At the HSE06 hybrid DFT level, FeO2H2F (No. 1) shows a calculated min. direct gap of 4.37 eV. At the r²SCAN+rVV10 level, RbCuO (Cmcm) shows a ρ of 3.99 g/cm³, a decomposition energy (negative if stable) of 15 meV/atom and a cohesive energy per atom of 3.66 eV per atom. At the r2SCAN meta-GGA level, spinel Ni2CuS4 shows a ρ of 4.72 g/cm³, a decomposition energy (negative if stable) of -12 meV/atom, a cohesive energy per atom of 4.01 eV per atom and a total density of states (TDOS) at E_F of 0.41 per eV per atom. In experiments on it, the density is 4.76 g/cm³ (fletcherite). According to GGA-PBE, gamma-tin nitride has an average volume per atom of 13.6 Å^3/atom. According to r²SCAN+rVV10, InMo3Te3 (P63/m) has a net magnetization of 0.00 μ_B/atom. At the r²SCAN+U level, U2LiO6 (No. 146) shows a ρ of 7.56 g/cm³. At the r2SCAN meta-GGA level, Os3ReB2 (No. 156) shows a shear modulus G of 259 GPa and a modulus of elasticity of 636 GPa. According to r2SCAN meta-GGA, BiTlF6 (No. 148) has a ρ of 6.61 g/cm³, a decomposition energy (negative if stable) of 226 meV/atom and a cohesive energy per atom of 3.30 eV per atom. According to r2SCAN meta-GGA, Li4CO4 (Cmcm) has an average volume per atom of 7.8 Å^3/atom. At the r²SCAN+rVV10 level, Mg6PtO8 (Fm-3m) shows a net magnetization of 0.00 μ_B/atom. According to r²SCAN+rVV10, rubidium tetrachloromanganate(II) (No. 139) has a ρ of 3.04 g/cm³, a decomposition energy (negative if stable) of -2 meV/atom and a cohesive energy per atom of 3.56 eV per atom. Experimentally, it has a density of 2.96 g/cm³ (K2NiF4 type, pycnometry). At the r²SCAN+U level, MnInOF3 (Amm2) shows a ρ of 4.98 g/cm³ and a decomposition energy (negative if stable) of 67 meV/atom. According to r2SCAN meta-GGA, TlZn5Ba5 (No. 187) has a net magnetization of 0.00 μ_B/atom. At the HSEsol level, Zr2BrCl3 (No. 62) shows a net magnetization of 0.00 μ_B/atom. At the PBEsol+DMFT at 600 K with a fixed double counting level, Sc3Fe2Si3 (Cmcm) (double counting: fixed, kelvin: 600) shows a magnetic-ion contribution to the states at the poorer edge of the DMFT gap (0 if there is no gap or a wide band sets it) of 0.0 %. According to r²SCAN+D4, PCl3 (Pnma) has a lattice energy of 43.1 kJ mol⁻¹. At the r2SCAN meta-GGA level, BaSrF4 (I41/amd) shows a ρ of 4.64 g/cm³, a decomposition energy (negative if stable) of 14 meV/atom and a cohesive energy per atom of 5.41 eV per atom. At the r2SCAN meta-GGA level, Hf2Co3NiSi4 (P-4m2) shows an incompressibility of 198 GPa. At the r2SCAN meta-GGA level, RbCd3RhO5 (P2/m) shows an incompressibility of 131 GPa. At the GGA-PBE level, Na3MoO3N (Pmn21) shows a net magnetization of 0.00 μ_B/atom. According to r²SCAN+U+rVV10, MnLi2Br4 (No. 65) has a net magnetization of 0.00 μ_B/atom. According to r2SCAN meta-GGA, Cs3RhPb4 (P4/mmm) has a formation enthalpy of -0.26 eV per atom. At the r2SCAN meta-GGA level, CrFeO3 (No. 161) shows a ρ of 5.29 g/cm³, a decomposition energy (negative if stable) of 11 meV/atom and a cohesive energy per atom of 5.39 eV per atom. In the lab, CrFeO3 (R-3c) shows a density of 5 g/cm³. According to r²SCAN+U fit to orders, LiNiMn2F7 (P-1) (transition: Curie) has a θ_CW (fit to energies of magnetic configurations) of -51 K. According to r2SCAN meta-GGA, Os4NiHf5 (No. 123) has a ρ of 16.84 g/cm³, a decomposition energy (negative if stable) of 30 meV/atom, a cohesive energy per atom of 7.58 eV per atom and a total density of states (TDOS) at E_F of 0.23 per eV per atom. At the r²SCAN+U level, α-cadmium chromate shows an average volume per atom of 14.3 Å^3/atom. In the lab, CdCrO4 (Cmcm) shows a volume of 14.29 Å³/atom (diffraction). At the r2SCAN meta-GGA level, Cd2IrCe (No. 63) shows a formation enthalpy of -0.48 eV per atom. According to HSE06 hybrid DFT, cesium peroxide (No. 64) has a calculated min. direct gap of 3.26 eV. At the r2SCAN meta-GGA level, Co2TiSi (Fm-3m) shows a ρ of 6.90 g/cm³, a cohesive energy per atom of 5.39 eV per atom and a total density of states (TDOS) at E_F of 0.201 per eV per atom. According to GGA-PBEsol, LiCaC2N (Cmc21) has a ρ of 2.42 g/cm³. At the HSE06 hybrid DFT level, BeGeN2 (No. 8) shows an average volume per atom of 9.2 Å^3/atom. According to GGA-PBE, bismuth arsenate (No. 88) has an average volume per atom of 13.1 Å^3/atom. In experiments on BiAsO4 (I41/a), the volume is 12.58 Å³/atom (diffraction).